NbRh [No. 51] was studied in r2SCAN, where its lattice constant a equals 13.69 Å, its lattice constant b equals 2.843 Å, its lattice constant c equals 4.823 Å, its density equals 10.39 g/cm³, its mean distance to the nearest neighbour equals 2.756 Å and its shortest distance between two atoms equals 2.752 Å.

Within HSE06, N_S (site 1 of 3) in BaCaGeS₄ [No. 11] (substitution level 1/16) is found to have a lattice constant a of 6.607 Å, a lattice constant b of 6.835 Å, a lattice constant c of 8.284 Å, a mean distance from the doped site to its nearest neighbour of 1.840 Å and a change in volume per atom of -0.917 %.

Within r²SCAN+rVV10, O substituting for S (2-fold site) in Tl4ZrS4 [C2/m] (1 in 12) is found to have a lattice constant a of 14.02 Å, a lattice constant b of 3.780 Å, a lattice constant c of 10.49 Å, a mean distance from the doped site to its 2 nearest neighbours of 2.021 Å and a change in volume per atom of -1.324 %.

Zn_Ge (4-fold site) in germanium nitride [No. 141] (substitution level 1/12) was studied in r2SCAN, where its lattice constant a equals 5.832 Å, its lattice constant c equals 8.287 Å, its mean distance from the doped site to its 4 nearest neighbours equals 1.981 Å and its change in volume per atom equals 1.359 %.

Within r2SCAN, Pb substituting for Be in BeTe [F-43m] (1 in 27) is found to have a lattice constant a of 5.721 Å, a mean distance from the doped site to its 4 nearest neighbours of 2.930 Å and a change in volume per atom of 3.360 %.

Zr4FeCu3 [P4/mmm] was studied in r2SCAN, where its lattice constant a equals 3.251 Å and its lattice constant c equals 12.97 Å.

Within r2SCAN, Bi_Sb in CsNaSb [No. 139] (substitution level 1/10) is found to have a lattice constant a of 5.534 Å, a lattice constant c of 16.62 Å, a mean distance from the doped site to its 5 nearest neighbours of 3.191 Å and a change in volume per atom of 0.497 %.

Within HSE06, Mg₂CdZn₂Te₅ [No. 119] is found to have a lattice constant a of 4.486 Å, a lattice constant c of 31.93 Å, a density of 4.806 g/cm³, a mean distance to the nearest neighbour of 2.730 Å and a shortest distance between two atoms of 2.684 Å.

Sb_Se (site 1 of 4) in HfSn₃Se₈ [No. 2] (substitution level 1/16) was studied in rVV10, where its lattice constant a equals 4.036 Å, its lattice constant b equals 6.839 Å, its lattice constant c equals 12.74 Å, its mean distance from the doped site to its 3 nearest neighbours equals 2.731 Å and its change in volume per atom equals 4.337 %.

Within PBEsol, Cr2CoGaO6 [R3] is found to have a lattice constant a of 4.912 Å and a lattice constant c of 13.32 Å.

MnP-type rhodium germanide was studied in r2SCAN, where its lattice constant a equals 5.658 Å, its lattice constant b equals 3.328 Å, its lattice constant c equals 6.424 Å, its density equals 9.638 g/cm³, its mean distance to the nearest neighbour equals 2.475 Å and its shortest distance between two atoms equals 2.475 Å. As measured, it has a = 5.704, b = 3.215, c = 6.504 Å (orthorhombic MnP-type, Pnma setting, single crystal X-ray diffraction, on the paper's own axes) and a density of 9.7 g/cm³ (experimental, not X-ray).

Pd₇Cu₃ [No. 12] was studied in r2SCAN, where its lattice constant a equals 13.86 Å, its lattice constant b equals 3.814 Å and its lattice constant c equals 5.397 Å.

Within PBEsol, CrIrPt₂ [No. 123] is found to have a lattice constant a of 3.815 Å and a lattice constant c of 3.862 Å.

Rb₂LiIrH₆ [No. 164] was studied in HSE06, where its lattice constant a equals 6.001 Å, its lattice constant c equals 4.947 Å, its density equals 4.049 g/cm³, its mean distance to the nearest neighbour equals 1.974 Å and its shortest distance between two atoms equals 1.681 Å.

B₂PAs [No. 8] ((101̄0) biaxial strain ε = +1.2% (a {211} plane of the underlying cubic structure)) was studied in PBEsol, where its lattice constant a equals 5.675 Å, its lattice constant b equals 3.327 Å and its lattice constant c equals 5.751 Å.

S_As (site 5 of 6) in Ga₅BAs₆ [No. 1] (substitution level 1/24) was studied in r2SCAN, where its lattice constant a equals 3.954 Å, its lattice constant b equals 6.778 Å, its lattice constant c equals 10.28 Å, its mean distance from the doped site to its 4 nearest neighbours equals 2.556 Å and its change in volume per atom equals 0.731 %.

Within r2SCAN, In_Sn (next to 3 Ge and 1 Sn) in Sn₃Ge₃Si₂ [No. 6] (substitution level 1/12) is found to have a lattice constant a of 7.327 Å, a lattice constant b of 4.190 Å, a lattice constant c of 7.303 Å, a mean distance from the doped site to its 4 nearest neighbours of 2.649 Å and a change in volume per atom of -0.158 %.

Ba₃ZrTi₂O₉ [No. 164] was studied in r2SCAN, where its lattice constant a equals 5.746 Å and its lattice constant c equals 7.046 Å.

Zn at the B position (site 2 of 2) in SrB4O7 [No. 31] (substitution level 1/16) was studied in HSE06, where its lattice constant a equals 10.87 Å, its lattice constant b equals 4.482 Å, its lattice constant c equals 4.290 Å, its mean distance from the doped site to its 4 nearest neighbours equals 1.869 Å and its change in volume per atom equals 4.010 %.

Within r2SCAN, Co_Nb in lithium niobite (LiNbO₂) (substitution level 1/8) is found to have a lattice constant a of 2.896 Å, a lattice constant c of 10.39 Å, a mean distance from the doped site to its 6 nearest neighbours of 2.135 Å and a change in volume per atom of -0.940 %.

Cd3SnS4 [P4/mmm] was studied in r2SCAN, where its lattice constant a equals 3.931 Å and its lattice constant c equals 11.02 Å.

ScCu2Al3 [P6/mmm] was studied in r2SCAN, where its lattice constant a equals 5.202 Å and its lattice constant c equals 3.988 Å.

Within PBEsol, Tl_Ga (site 2 of 2) in Mn₄Co₈Ga₃Al [No. 166] (substitution level 1/9) is found to have a lattice constant a of 4.001 Å, a lattice constant c of 39.23 Å, a mean distance from the doped site to its 8 nearest neighbours of 2.558 Å and a change in volume per atom of 1.520 %.

Within r2SCAN, Ga_Zn in CaZnO₂ [No. 152] (substitution level 1/9) is found to have a lattice constant a of 5.427 Å, a lattice constant c of 6.374 Å, a mean distance from the doped site to its 4 nearest neighbours of 1.867 Å and a change in volume per atom of -0.037 %.

Pb_Ti in TiPdTe₄ [No. 164] (substitution level 1/4) was studied in r²SCAN+rVV10, where its lattice constant a equals 4.053 Å, its lattice constant c equals 11.41 Å, its mean distance from the doped site to its 6 nearest neighbours equals 3.037 Å and its change in volume per atom equals 2.091 %.

MgCdSeTe [No. 160] was studied in HSE06, where its lattice constant a equals 4.434 Å, its lattice constant c equals 21.77 Å, its density equals 4.615 g/cm³, its mean distance to the nearest neighbour equals 2.688 Å and its shortest distance between two atoms equals 2.650 Å.

Within r2SCAN, vanadium [No. 229] is found to have a lattice constant a of 2.986 Å, a density of 6.356 g/cm³, a mean distance to the nearest neighbour of 2.586 Å and a mean distance from V to its 8 nearest neighbours of 2.586 Å. Measurements on it find a = 3.04 Å (bcc) and a density of 6.1 g/cm³ (293 K).

Within r2SCAN, K_Ba in Ba₂SrGa [No. 123] (substitution level 1/16) is found to have a lattice constant a of 4.194 Å, a lattice constant c of 10.70 Å, a mean distance from the doped site to its 13 nearest neighbours of 4.073 Å and a change in volume per atom of 0.168 %.

Within r2SCAN, ScPdP [No. 62] is found to have a lattice constant a of 6.584 Å, a lattice constant b of 3.827 Å and a lattice constant c of 7.513 Å.

Hg_Au in AuZnGe [No. 216] (substitution level 1/8) was studied in r2SCAN, where its lattice constant a equals 6.103 Å, its mean distance from the doped site to its 8 nearest neighbours equals 2.737 Å and its change in volume per atom equals 1.341 %.

Within r2SCAN, NiZnAl₄ [No. 70] is found to have a lattice constant a of 8.173 Å, a lattice constant b of 8.203 Å and a lattice constant c of 11.46 Å.

TaNb₂W₃ [No. 123] was studied in r2SCAN, where its lattice constant a equals 3.226 Å, its lattice constant c equals 9.683 Å, its density equals 15.13 g/cm³, its mean distance to the nearest neighbour equals 2.793 Å and its shortest distance between two atoms equals 2.792 Å.